Sc₂AlN₃ (scandium aluminum nitride) in No. 12; HSE06 hybrid DFT; lattice parameter a 15.94 Å; lattice parameter b 3.077 Å; c lattice constant 5.334 Å; ρ 4.268 g cm⁻³; mean nearest-neighbour (NN) spacing 2.142 Å; conventional-cell β 109.0 °
Lu₃InS₆ (lutetium indium sulfide) in No. 148; HSE06 hybrid DFT; calculated Eg 2.80 eV
InSbSe₃ in No. 36, isolated sheet, 1L; HISS; calculated Eg 1.06 eV [experiment: bulk InSbSe3 (α, orthorhombic): band gap 1.1 eV]
(100) intermetallic TiPtPdAu surface in No. 119, d_slab = 3.9 Å; DFT (PBEsol); N(E) within ~0.2 eV of EF 0.954 states/eV per atom
(100) Cs₂GeI₄ surface in No. 139, d_slab = 5.8 Å; HSE06 hybrid DFT; electron affinity (EA) 3.00 eV
Ni₃Zn₂O₈ (nickel zinc oxide) in No. 12; r2SCAN meta-GGA; lattice parameter a 9.685 Å; lattice parameter b 5.591 Å; c lattice constant 4.812 Å; conventional-cell β 103.8 °
Ga₃PSb₂ in No. 146, neutral missing Sb atom (VSb) (site 2 of 2), supercell of 24 atoms; SCAN+rVV10; calculated electronic gap between occupied and empty levels 0.000 eV
intermetallic Mg₂Pd₄AuBi in No. 166, neutral antisite Mg on the Bi sublattice (MgBi), 32-atom supercell, referenced to the pure elements; DFT (PBEsol); E_f -0.83 eV
Rb2MoOBr5 in I4mm, Ta substituting for Mo, 1 in 4; DD-PBE0; calculated largest spacing between adjacent energy levels near the Fermi level 3.683 eV; calculated electronic gap between occupied and empty levels 3.683 eV; total spin magnetic moment of the cell 3 Bohr magnetons; largest local spin magnetic moment μ_spin 0.916 Bohr magnetons
CdSnZnO3 in P21/m; HSE06 hybrid DFT; calculated Eg 1.67 eV
scandium oxide bromide in No. 59, isolated sheet, 3 monolayers; r2SCAN+D3(BJ)-ATM; valence band maximum below the vacuum level 7.62 eV
Ta3NbN4O4 in C2; DFT (PBEsol); polycrystalline longitudinal elastic wave velocity vl 6.138 km/s; aggregate shear-wave velocity VS 2.937 km/s; Debye temperature from elastic wave velocities 417.8 K
Au2BrI in P42cm; optB88-vdW; direction-averaged hole mass mh (harmonic mean) 0.654 m_0; isotropic shear modulus μ (Hill approximation) 5.78 GPa; polycrystalline Young's modulus (Hill) 15.72 GPa; C11 25.14 GPa; C12 16.54 GPa
TiCrC (titanium chromium carbide) in No. 160, (112̄0)-oriented surface, d_slab = 8.9 Å; HSE06 hybrid DFT (remark: doubtful: it includes the strain energy of another functional's geometry); γ_surf 2.81 J/m²
(100) intermetallic LaPtPdAl₂ surface in No. 129, d_slab = 4.4 Å; r2SCAN+SOC; E_vac − EF 2.94 eV
(100) germanium(IV) oxide surface in No. 62, d_slab = 4.8 Å; TASK; calculated minimum direct band gap 4.315 eV [experiment: bulk GeO2 (rutile, P42/mnm): optical gap 5.35 eV (direct-allowed transition)]
SrTaNO₂ in No. 108, N-site C (CN), 1 in every 8 substituted; DFT (PBEsol); calculated largest spacing between adjacent energy levels near the Fermi level 0.719 eV; calculated electronic gap between occupied and empty levels 0.000 eV [experiment: undoped SrTaNO2 (alloy, I4/mcm): band gap 2.16 eV (diffuse reflectance)]
Cd3STe2 in P3m1, (11-20) surface, 6.6 Å film; WC (remark: doubtful: it includes the strain energy of another functional's geometry); γ_surf 0.33 J/m²
(101) intermetallic NiAu₄Ag surface in No. 123, d_slab = 11.1 Å; mBEEF; calculated Eg 0.00 eV
(101) Ge₂Si surface in No. 141, H-capped slab of thickness 11.6 Å; DFT-LDA; electron affinity (EA) 3.62 eV
(110) zircon-type hafnium(IV) silicate surface, d_slab = 7.0 Å; MACE-MPA-0 (machine-learned potential); γ_surf 1.23 J/m²
ZrNiCuSi₂ (zirconium nickel copper silicide) in No. 119; SevenNet-l3i5 (machine-learned potential); lowest q = 0 optical phonon frequency ν_opt (minus sign if imaginary) 136.7 cm^-1
Al₃PO₇ in No. 160, neutral missing O atom (VO) (4-fold site), supercell of 33 atoms; mBJ; calculated largest spacing between adjacent energy levels near the Fermi level 6.429 eV; calculated electronic gap between occupied and empty levels 6.429 eV
CsAsH in No. 12; MS0; CBM effective mass 0.51 m_0